{"compound": "Sc2GeTe4", "space_group": "C2/m", "method": "DD-r2SCANH with spin-orbit coupling", "calculated band gap [eV]": 1.21}
{"compound": "Zn2InPN4", "space_group": "Pmn21", "method": "hybrid DFT (HSE06)", "calculated band gap [eV]": 2.85}
{"compound": "tin sesquioxide", "space_group": "P21/c", "method": "HSEsol", "calculated band gap [eV]": 2.52}
{"compound": "γ-diindium triselenide", "method": "r2SCAN+rVV10", "calculated band gap [eV]": 1.50, "measured": "band gap = 1.81 eV (γ)"}
{"compound": "Cu4HfTe4", "space_group": "P-43m", "method": "DD-RSH-CAM with spin-orbit coupling", "calculated band gap [eV]": 2.19}
{"compound": "In2SnSe", "space_group": "I-42d", "system": "start: HSE06", "method": "GW (G₀W₀@HSE06)", "calculated band gap [eV]": 0.12}
{"compound": "HgZn3Te4", "space_group": "Pmn21", "method": "r2SCAN+rVV10", "calculated band gap [eV]": 1.18}
{"compound": "chalcopyrite silver aluminium sulfide", "space_group": "I-42d", "method": "HSE06+D3", "calculated band gap [eV]": 3.29, "measured": "band gap = 3.13 eV (chalcopyrite)"}
{"compound": "pyrochlore Lu2V2O7", "space_group": "Fd-3m", "method": "r2SCANh", "calculated band gap [eV]": 1.25}
{"compound": "dipotassium molybdate", "space_group": "C2/m", "method": "hybrid DFT (HSE06)", "calculated band gap [eV]": 5.87}
{"compound": "MgZn3O4", "space_group": "Cm", "method": "DD-RSH-CAM with spin-orbit coupling", "calculated band gap [eV]": 4.76, "measured": "MgZn3O4 (alloy, P63mc): band gap = 3.83 eV (film, optical absorption)"}
{"compound": "MgTi2O4", "space_group": "R3m", "method": "DFT (r2SCAN)", "calculated band gap [eV]": 0.00}
{"compound": "Cd4Ge2O7(O3)", "space_group": "Imm2", "method": "hybrid DFT (HSE06)", "calculated band gap [eV]": 2.48}
{"compound": "barium zinc niobate", "space_group": "P-3m1", "method": "DFT (r2SCAN)", "calculated band gap [eV]": 3.36}
{"compound": "α-scandium", "method": "DFT (r2SCAN)", "calculated band gap [eV]": 0.00, "measured": "band gap = 0 eV (a metal, no gap)"}
{"compound": "2H-gallium(II) sulfide", "method": "hybrid DFT (HSE06)", "calculated band gap [eV]": 2.43, "measured": "band gap = 2.53 eV (beta polytype, hexagonal, 300 K, photomodulated reflectance)"}
{"compound": "monazite-type strontium chromate", "method": "hybrid DFT (HSE06)", "calculated band gap [eV]": 4.28, "measured": "band gap = 2.44 eV"}
{"compound": "Hg4TeS3", "space_group": "I-42m", "method": "r2SCAN+rVV10", "calculated band gap [eV]": 0.00}
{"compound": "PrSmTe3", "space_group": "Pnma", "method": "DFT (r2SCAN)", "remark": "4f levels left out", "calculated band gap [eV]": 0.27}
{"compound": "La2Ni5C3", "space_group": "P4/mbm", "method": "DFT (r2SCAN)", "calculated band gap [eV]": 0.00}
{"compound": "LiSr4B3N6", "space_group": "Im-3m", "method": "hybrid DFT (HSE06)", "calculated band gap [eV]": 3.25}
{"compound": "Ag2HgGeTeS3", "space_group": "Cm", "method": "hybrid DFT (HSE06)", "calculated band gap [eV]": 0.79}
{"compound": "CeHf3O8", "space_group": "P1", "method": "hybrid DFT (HSE06)", "calculated band gap [eV]": 3.67}
{"compound": "Cu2ZnIn2S5", "space_group": "Cm", "method": "DD-r2SCANH with spin-orbit coupling", "calculated band gap [eV]": 1.13}